{"formula": "ordered Hf0.75Zr0.25O2", "sg": "#111", "case": "-3.6% biaxial strain parallel to (001)", "xc": "LDA", "average volume per atom [A^3/atom]": 10.1}
{"formula": "HfZr2NbO8", "sg": "P-4m2", "case": "at 12 GPa", "xc": "PBEsol", "average volume per atom [A^3/atom]": 10.2}
{"formula": "ordered Rb0.5Li0.5BiO2", "sg": "#5", "xc": "SevenNet-0+D3(BJ) (machine-learned potential)", "average volume per atom [A^3/atom]": 19.3}
{"formula": "PtHgPb4", "sg": "I422", "xc": "SevenNet-0 (machine-learned potential)", "average volume per atom [A^3/atom]": 27.2}
{"formula": "NaCl-type tin(II) sulfide", "xc": "r2SCAN", "average volume per atom [A^3/atom]": 24.5, "lab value": "volume 24.39 Å³/atom (diffraction)"}
{"formula": "ordered K0.5Rb0.5AlGeO4", "sg": "#143", "case": "+1% biaxial strain parallel to (0001)", "xc": "r2SCAN", "average volume per atom [A^3/atom]": 16.1}
{"formula": "white tin (tin)", "case": "+1% biaxial strain parallel to (001)", "xc": "PBE", "average volume per atom [A^3/atom]": 28.8, "lab value": "unstrained Sn (I41/amd): volume 27.06 Å³/atom (298 K, diffraction)"}
{"formula": "In2GaPAs2", "sg": "P3m1", "xc": "PBEsol", "average volume per atom [A^3/atom]": 25.8}